B19 PtTi [Pmma] by HSE06 hybrid DFT → lattice constant a 4.590 Å, lattice parameter b 2.757 Å, c lattice constant 4.856 Å; vs experimental value: a = 4.55 Å (powder, X-ray diffraction, on the paper's own axes)
hexagonal Ga3Ce3Ge2O10S3 [P-62c] by RPBE → spin moment of cerium 0.93 Bohr magnetons
cubic Sr(NO3)2 (strontium dinitrate) [Pa-3] by optB86b-vdW → lattice constant a 7.753 Å; vs experimental value: a = 7.83 Å (G2_1 type, cubic)
hausmannite (trimanganese tetroxide) by r2SCAN+U → bulk modulus 142 GPa; vs experimental value: bulk modulus = 134 GPa (tetragonal spinel, powder, high-pressure XRD)
AlTa2C MAX phase by r2SCAN, corrected for spin-orbit coupling → heat of formation -0.6 eV atom⁻¹
tetragonal Zn3As2 (trizinc diarsenide) [P4_2/nmc], geometry optimized with r2SCAN by r2SCAN0 → computed direct band gap 1.48 eV; vs experimental value: Zn3As2 (I41/acd): band gap = 1.0 eV
bixbyite In2O3 [Ia-3] by PBE0 → computed bandgap energy 3.3 eV; vs experimental value: band gap = 2.9 eV (bixbyite, direct)
tetragonal CoLaGe3 [I4mm] by BLYP → lattice constant a 4.464 Å, c lattice constant 10.155 Å; vs experimental value: a = 4.35, c = 9.868 Å (diffraction)